Computed values

Cu2Pt4S3Se3 [P3m1] | r²SCAN | formation enthalpy -0.31 eV per atom
C2H12N12O4 [C2/c], at 4 GPa | HSE06+D3 | calculated min. direct gap 3.198 eV
Au2GeSe3 [Cm] | GGA-PBEsol | formation enthalpy 0.00 eV per atom
ZrMnPd6 intermetallic [P4/mmm] | DFT-LDA | bulk modulus K 206 GPa
Ag2BeGeS4 [I-42m] | PET-MAD-S 1.6 (machine-learned potential) | mean atomic volume 19.8 Å³/atom
KSbTe2 [R3m], lattice parameters set to RbSbTe2 values | GGA-PBEsol | elastic stiffness coefficient c33 40.35 GPa | elastic stiffness coefficient c44 11.65 GPa | Voigt-Reuss-Hill Poisson ratio ν_VRH 0.256 | aggregate compressional wave velocity VP 2.923 km s⁻¹ | transverse elastic wave velocity in the polycrystal 1.673 km s⁻¹ | Debye temperature from elastic constants 166.9 K
Be2Zn5S7 [R3m], +3% biaxial strain in the (0001) plane | PET-MAD-S 1.6 (machine-learned potential) | mean atomic volume 18.9 Å³/atom
MgAg2SnTe4 [Aem2] | PBE0-1/3 | calculated electronic band gap 1.99 eV
C2LiS2 [C2/m] | DFT-LDA | calculated min. direct gap 0.931 eV
titanium nickel platinum antimonide (Ti3Ni3PtSb4) [Cm] | SevenNet-0 (machine-learned potential) (remark: without LO-TO splitting) | maximum zone-center phonon frequency (no LO-TO splitting) 245 cm-1
rubidium lanthanum vanadium oxide (RbLaV2O6) [Fm-3m] | rSCAN (remark: doubtful: it includes the strain energy of another functional's geometry) | formation enthalpy -2.85 eV per atom
lithium gallium nitride (Li3GaN2) [Ia-3], -2% (110) biaxial strain | HSE | effective mass of electrons 0.37 m_e
Ti5Rh intermetallic [C2/m], shear strain of +3.38% between the [001] and [010] directions | GGA-PBEsol | electronic DOS in a window of about ±0.2 eV centered on the Fermi energy 1.425 states/eV per atom | strain-induced change in total energy 3.722 meV per atom | σ_shear 2.256 GPa
Se2SiTa [P6_3/mmc] | SevenNet-l3i5 (machine-learned potential) | frequency of the lowest Γ-point optical mode (negative values denote imaginary frequencies) -26.51 cm-1
beryllium selenide (BeSe) [P6_3/mmc], pressurized to 4 GPa | HLE16 | effective mass of electrons 0.40 m_e
scandium silicide (ScSi2) [P6/mmm] | r²SCAN-L | calculated electronic band gap 0.00 eV
mu-Co6Ta7, -0.5% (0001) biaxial strain | SevenNet-l3i5 (machine-learned potential) | mean atomic volume 14.4 Å³/atom
CoCuBi intermetallic [F-43m] | GGA-PBEsol (remark: doubtful: the cell is unstable against strain in DFT) | elastic stiffness coefficient c11 74.54 GPa | elastic stiffness coefficient c12 97.30 GPa | elastic stiffness coefficient c44 1.21 GPa
K2MgSe3SiTe [Cm], lattice parameters set to MgTl2SiTeSe3 values | r²SCANh | calculated min. direct gap 3.234 eV | median energy of optical excitations 6.513 eV
TiCu2Al intermetallic [P6_3/mmc] | GGA-PBEsol | mean atomic volume 13.7 Å³/atom; vs experiment: TiCu2Al (Fm-3m): volume 13.66 Å³/atom (diffraction)
strontium lanthanum tantalum oxide (Sr2LaTaO6) [R-3] | HSE | mean atomic volume 15.2 Å³/atom
InAlSe2 [I-42d] | GLLB-SC | directional harmonic mean hole mass ⟨1/mh*⟩⁻¹ 0.529 m_e
copper iron selenide (CuFe2Se4) [C2/m] | PBEsol+DMFT | max. long-lived d moment (PM state) 1.908 μB | largest instantaneous d-electron local moment 2.428 μB | quasiparticle mass enhancement 3.410
NbNi5 intermetallic [F-43m], pressurized to 1.5 GPa | SCAN | electronic DOS in a window of about ±0.2 eV centered on the Fermi energy 0.703 states/eV per atom